First-principles data

compound, space group, case, theory, volume [Å³/atom], measured
cubic perovskite BaMoO3, Pm-3m, +2.4% biaxial strain in the (001) plane, r2SCAN, 13.6, -
CsRbH2Cl4, I422, -, LAK, 27.6, -
tetragonal Sc2GeMoO8, I-4, -, PET-MAD-S 1.6 (machine-learned potential), 10.6, -
tetragonal TiVAl2, P4/mmm, -, GAM, 14.9, -
orthorhombic Pb2SbAsO4I2, Amm2, -, r2SCAN, 21.7, -
BaBiAsO6, P312, -, PBEsol, 15.4, -
D022 VPt3, I4/mmm, +1.5% uniaxial strain along [110], PET-OMat-S (machine-learned potential), 15.0, unstrained VPt3 (I4/mmm): volume = 14.58 Å³/atom (diffraction)
Ba2Zn3Si, P-6m2, -, PBEsol, 26.5, -
rhombohedral ordered Mg0.75Zn0.25O, R-3m, -, rigid-ion Morse (force field), 9.4, -
orthorhombic ordered Cd0.5Hg0.5Te, Pmc21, -, OFR2, 34.5, -
T′-lanthanum cuprate, I4/mmm, -0.75% biaxial strain in the (100) plane, HISS, 14.1, unstrained La2CuO4 (Cmce): volume = 13.58 Å³/atom (diffraction)
rhombohedral InAl2BP4, R3m, at 4 GPa, PBEsol+D3, 18.6, -